First-principles data

GaIn2Sb3 (I-4m2) by MACE-MPA-0 (machine-learned potential) → atomic volume 33.9 Å³/atom
ScAlN2 (R-3m), -0.5% biaxial strain in the (10-10) plane by MACE-MPA-0 (machine-learned potential) → atomic volume 9.9 Å³/atom
L11 PdPt by PET-OMat-S (machine-learned potential) → atomic volume 15.4 Å³/atom
Al2NP (R3m), +1.6% uniaxial strain parallel to [1-100] by PBEsol → atomic volume 15.1 Å³/atom
TiZrHfN3 (P3m1), -1.6% isotropic strain within the (0001) plane by MACE-MPA-0 (machine-learned potential) → atomic volume 11.0 Å³/atom
cubic potassium niobate, +0.75% isotropic strain within the (001) plane by LAK → atomic volume 13.5 Å³/atom; vs lab value: unstrained KNbO3 (P4mm): volume = 12.98 Å³/atom (diffraction)
Ga2InSb3 (I-4m2) by PET-OMAD-S+D3(BJ) (machine-learned potential) → atomic volume 29.4 Å³/atom
ordered W0.5Mo0.5SSe (P-6m2), -3% isotropic strain within the (0001) plane by PBE+D3(BJ) → atomic volume 17.6 Å³/atom
ordered Hf0.6Zr0.4N (R-3m) by PBE → atomic volume 11.9 Å³/atom
ordered Ba0.5Sr0.5RuO3 (Amm2), +0.8% uniaxial strain parallel to [100] by PBEsol → atomic volume 12.5 Å³/atom
Li5VP2O9 (I4/mcm), +1% biaxial strain in the (100) plane by PBE → atomic volume 10.2 Å³/atom
W3Pt (Pm-3m) by PBEsol → atomic volume 15.4 Å³/atom